{"formula": "CuYOSe", "sg": "P4/nmm", "case": "at 5 GPa", "xc": "WC", "computed direct band gap [eV]": 1.716, "lab value": "CuYOSe (P4/nmm) at ambient pressure: optical gap 2.58 eV (polycrystal, bulk sample)"}
{"formula": "Sn2Al3RhY3", "sg": "P-62m", "xc": "optB88-vdW", "E_f [eV/atom]": -0.80}
{"formula": "WTi3SSe7", "sg": "P3m1", "xc": "HSE06+D3(BJ)", "remark": "doubtful: it includes the strain energy of another functional's geometry", "E_f [eV/atom]": -1.03}
{"formula": "MoHf2", "sg": "I4/mmm", "case": "on the lattice of Nb2Mo", "xc": "r2SCAN+SOC", "electronic density of states near the Fermi level (within about 0.2 eV) [states/eV per atom]": 1.293, "average electron speed at the Fermi level [10⁵ m/s]": 3.566}
{"formula": "NaCl-type BaO", "case": "at 0.5 GPa", "xc": "DFT (r2SCAN)", "computed band gap [eV]": 2.35, "lab value": "BaO (Fm-3m) at ambient pressure: band gap 3.95 eV"}
{"formula": "InGa4As5", "sg": "I-4m2", "xc": "DFT (LDA)", "cell volume per atom [A^3/atom]": 23.2}
{"formula": "MoTiS4", "sg": "R3m", "case": "-0.8% uniaxial strain along [1-100]", "xc": "rVV10", "electronic density of states near the Fermi level (within about 0.2 eV) [states/eV per atom]": 0.335, "strain energy [meV atom⁻¹]": 0.550, "uniaxial normal stress (compression negative) [GPa]": -1.225}
{"formula": "Pb5S4Te", "sg": "R-3m", "case": "+2% biaxial strain in the (11-20) plane", "xc": "r2SCAN+rVV10", "cell volume per atom [A^3/atom]": 28.3}